Computed values

revTPSS predicts that NaCl-type InP has a density of states within about 0.2 eV of the Fermi energy of 0.517 states/eV per atom, a mean carrier speed at the Fermi energy of 7.157 10⁵ m/s and an energy relative to wurtzite of 142.7 meV per atom. DFT (PBEsol) gives rutile GeO2 (P42/mnm) a cell parameter a of 4.426 Å, a c-axis length of 2.887 Å, a mass per unit volume of 6.144 g/cc, a mean nearest-neighbour (NN) spacing of 1.885 Å, a minimum first-shell coordination distance d_min of O of 1.885 Å and a longest O bond length in the first coordination shell of 1.917 Å. In experiments on GeO2 (P42/mnm), a = 4.396 Å (298 K, X-ray powder diffraction) and the density is 6.28 g/cm³ (argutite, from X-ray cell). DFT (LDA) gives MgZnO2 (Cm) (at 12 GPa) a calculated smallest direct gap of 2.131 eV. Experimentally, MgZnO2 (alloy, P63mc) has a band gap of 4.5 eV (film). DFT (LDA) predicts that Ge2Ga2Te5 (P-3m1) (+3% biaxial strain in the (0001) plane, other dimensions held) has a calculated bandgap energy of 0.00 eV. DFT (PBEsol) gives PtNi2 (P-3m1) a magnetization M of 0.57 μB per atom. SevenNet-0 (machine-learned potential) predicts that Tl3NbSe4 (I-43m) (+1% biaxial strain in the (110) plane) has a strain energy of 0.095 meV per atom and an average of the two in-plane principal stresses (tension taken as positive) of 0.055 GPa. rev-vdW-DF2 gives ScGe2SbTe5 (P3m1) a cell parameter a of 4.214 Å, a c-axis length of 17.06 Å, a mass per unit volume of 6.011 g/cc, a mean nearest-neighbour (NN) spacing of 2.931 Å, a minimum first-shell coordination distance d_min of Te of 2.887 Å and a longest Te bond length in the first coordination shell of 3.262 Å. DFT (PBEsol) predicts that SrFeSiO2 (P4/mmm) has a V/N of 14.3 Å3/atom. MACE-MPA-0 (machine-learned potential) predicts that Ga2AlP3 (P3m1) (-1% biaxial strain in the (11-20) plane) has a V/N of 20.6 Å3/atom. PET-MAD-S 1.6 (machine-learned potential) predicts that SiIrGe (P63/mmc) has a V/N of 14.6 Å3/atom. DFT (PBE) predicts that CaCdF4 (P4/mmm) (+1.6% biaxial strain in the (100) plane) has a conduction-band effective mass of 0.52 m_e. DFT (PBE) predicts that In2Al3P2As3 (Cm) (+1.6% uniaxial strain along [001]) has a V/N of 24.8 Å3/atom. DFT (PBE) gives galena (PbS) (Fm-3m) a B0 of 53 GPa. Experiment gives PbS (Fm-3m) a bulk modulus of 62.2 GPa (300 K). DFT (PBE) predicts that NaBiF2Br2 (P4mm) has a frequency of the lowest Γ-point optical mode (negative values denote imaginary frequencies) of -42.51 1/cm. PBE+D3(BJ) gives Sc2Se3 (R-3m) a frequency of the lowest Γ-point optical mode (negative values denote imaginary frequencies) of 68.12 1/cm. DFT (PBEsol) gives Ge5Si (Imm2) (-0.75% biaxial strain in the (001) plane) (remark: doubtful: the gap is so narrow that the bands may be inverted) a conduction-band effective mass of 0.12 m_e. DFT (PBE) gives Ge2Sb2S2Te3 (Cm) an enthalpy of formation of -0.08 eV per atom. DFT (PBEsol) gives rock-salt AgCl (Fm-3m) (-0.75% uniaxial strain along [110]) a mass per unit volume of 5.902 g/cc, a mean nearest-neighbour (NN) spacing of 2.720 Å, a minimum first-shell coordination distance d_min of Cl of 2.720 Å, a longest Cl bond length in the first coordination shell of 2.726 Å and a mean transverse normal strain of 0.336 %. As measured, unstrained AgCl (face centered cubic, Fm-3m) has a density of 5.56 g/cm³. DFT (PBEsol) gives PtNiSi2 (Pmn21) a cell parameter a of 3.497 Å, a b of 5.341 Å, a c-axis length of 5.759 Å, a mass per unit volume of 9.570 g/cc, a mean nearest-neighbour (NN) spacing of 2.345 Å and a minimum first-shell coordination distance d_min of Ni of 2.348 Å. DFT (PBE) predicts that InAlPAs (Pmm2) has a longest As bond length in the first coordination shell of 2.630 Å. HSE06@PBE predicts that W2MoO9 (Cmmm) (-3% biaxial strain in the (010) plane) has a calculated bandgap energy of 1.90 eV. DFT (PBE) gives YTiO2S (P4/mmm) a V/N of 14.7 Å3/atom. DFT (PBE) predicts that Y3CoAu5 (R-3) has a V/N of 20.9 Å3/atom. DFT (PBEsol) predicts that NbMoCo4 (F-43m) (-3.6% biaxial strain in the (001) plane) has a mass per unit volume of 10.25 g/cc, a mean nearest-neighbour (NN) spacing of 2.373 Å, a minimum first-shell coordination distance d_min of Nb of 2.652 Å, a longest Nb bond length in the first coordination shell of 2.820 Å and a strain along the (001) plane normal of 3.859 %.